compound & symmetry & case & theory & remark & result & measured \\
\hline
In$_{5}$AlP$_{2}$As$_{4}$ & #146 & - & LDA & - & electron effective mass m* 0.03 m0 & - \\
KLi$_{2}$F$_{3}$ & #71 & - & HSE06 & - & electron effective mass m* 0.63 m0 & - \\
Pd$_{2}$PtTeS$_{4}$Se & #1 & - & optB88-vdW & - & average volume per atom 20 Å³ per atom & - \\
K2NiF4-type Rb$_{2}$MgF$_{4}$ & #139 & uniaxially strained by +2% along [100] & r2SCAN & without LO-TO splitting & highest optical phonon frequency at Γ 437 1/cm & - \\
Hf$_{2}$S & #194 & (10$\bar{1}$0)-plane biaxial strain: -2.4% & LDA & - & D(E) averaged from about 0.2 eV below to about 0.2 eV above E$_{F}$ 0.362 states/eV per atom; elastic strain energy 18.12 meV atom⁻¹; average of the two in-plane principal stresses (tension taken as positive) -6.565 GPa & - \\
CuAl & #191 & - & EAM (force field) & - & average volume per atom 17 Å³ per atom & CuAl (C2/m): volume = 14.03 Å³/atom (diffraction) \\
HfSeH$_{2}$ & #166 & (0001)-plane biaxial strain: -3% & MACE-MPA-0+D3(BJ) (machine-learned potential) & - & min. optical phonon freq. at Γ (imag. as negative) 49.36 1/cm & - \\
In5P2As2Sb & I-4m2 & - & PBEsol & - & average volume per atom 28 Å³ per atom & - \\
ordered Cd$_{0.5}$Zn$_{0.5}$S$_{0.75}$Se$_{0.25}$ & #38 & - & PBEsol & - & hole conductivity effective mass (directional harmonic mean) 0.287 m0; G$_{VRH}$ 23.29 GPa; modulus of elasticity (Hill average) 62.53 GPa; polycrystalline Poisson's ratio ν (Hill average) 0.342; polycrystalline longitudinal elastic wave velocity v$_{l}$ 4.464 km/s & - \\
ordered Ba$_{0.8}$Ca$_{0.2}$S & #139 & - & HSE06 & - & calculated direct band gap 3.058 eV & - \\
spinel CdIn$_{2}$O$_{4}$ & - & - & LDA & - & average volume per atom 14 Å³ per atom & volume = 13.75 Å³/atom (diffraction) \\
CuZn$_{2}$GaTe$_{4}$ & #121 & (100)-plane biaxial strain: +1.6% & r2SCAN & without LO-TO splitting & highest optical phonon frequency at Γ 197 1/cm & - \\
PbNb$_{2}$O$_{6}$ & #12 & - & HSE06 & - & θ$_{D}$ from the mean sound velocity 371.9 K & - \\
CoPt$_{2}$ & #12 & - & SOGGA11 & - & D(E) averaged from about 0.4 eV below to about 0.4 eV above E$_{F}$ 1.249 states/eV per atom; electron spin polarization in an energy window around E$_{F}$ -38.50 %; maximum local spin moment 1.976 μB & - \\
Sr$_{2}$BiI & #166 & - & evGW0@r2SCAN & - & calculated energy band gap 1.9 eV & - \\
MoSi$_{3}$C$_{4}$ & #8 & - & GFN1-xTB (tight binding) & - & D(E) averaged from about 0.2 eV below to about 0.2 eV above E$_{F}$ 0.387 states/eV per atom & - \\
Li$_{3}$UO$_{4}$ & #139 & - & PBEsol+SOC & - & magnetic moment 0.1 μB per atom & - \\
delafossite YCuO$_{2}$ & #166 & - & PBEsol & - & min. optical phonon freq. at Γ (imag. as negative) 121.3 1/cm; isotropic average of the lattice thermal conductivity tensor at 300 K 17.89 W/m·K; in-plane (⊥ c) lattice thermal conductivity at 300 K 15.97 W/m·K; c-axis component of the lattice thermal conductivity tensor at 300 K 21.73 W/m·K; mean κ$_{lat}$ of the monoisotopic crystal at T = 300 K 18.17 W/m·K & - \\
MgCd3HgSeTe4 & Cm & - & r2SCAN & - & electron effective mass m* 0.10 m0 & - \\
double perovskite Ba$_{2}$YSbO$_{6}$ & #225 & - & r2SCAN+D3(BJ) & without LO-TO splitting & highest optical phonon frequency at Γ 770 1/cm & - \\
Na2LaBiS4 & P2/m & +1.5% uniaxial strain along [100] & PBEsol & - & average volume per atom 24 Å³ per atom & - \\
YAuSi & P-62m & - & PBEsol & - & enthalpy of formation -0.9 eV atom⁻¹ & - \\
Nb$_{2}$AgC & #166 & - & PBEsol & - & average volume per atom 15 Å³ per atom & - \\
Ba$_{2}$TlInBr$_{5}$Cl & #1 & - & DD-RSH-CAM & - & calculated direct band gap 5.519 eV & - \\